compound	space group	system	theory	remark	result	measured
molybdenum nickel germanide MoNiGe	P-6m2	-	DFT-r2SCAN	-	energy of formation -0.04 eV/atom	-
Co3CuAl2 intermetallic	P4mm	-	OFR2	-	volume 11.3 Å³/atom	-
ordered Zr0.5Ti0.5Si	Pmc21	-	DFT (LDA)	-	energy of formation -0.90 eV/atom	-
barium strontium germanide BaSrGe	F-43m	-	DFT-PBEsol	doubtful: the gap is so narrow that the bands may be crossed or inverted	calculated band gap 0.07 eV	-
AlB2	P6/mmm	-	LAK	-	volume 8.4 Å³/atom	-
Al4AsSb3	P3m1	-	DFT-PBEsol	-	energy of formation -0.17 eV/atom	-
lead tin zinc telluride PbSnZn2Te4	I-4	-	BEEF-vdW	-	calculated band gap 0.71 eV	-
CsBrF6	R-3m	(11-20) plane strained biaxially by +2.25%	SG4	-	volume 21.0 Å³/atom	unstrained CsBrF6 (R-3): volume = 17.48 Å³/atom (diffraction)
ordered Rb0.5Na0.5Br	P4/nmm	-	DFT-r2SCAN	-	volume 36.6 Å³/atom	-
potassium indium sulfide KInS2	I-4m2	-	DFT (LDA)	-	mean electron mass 0.22 m_e	-
Cs2PoI6	I4/m	-	MVS	-	mean electron mass 0.35 m_e	-
Sc2HgSeTe3	P1	-	DFT-r2SCAN	without LO-TO splitting	top optical phonon 276 cm-1	-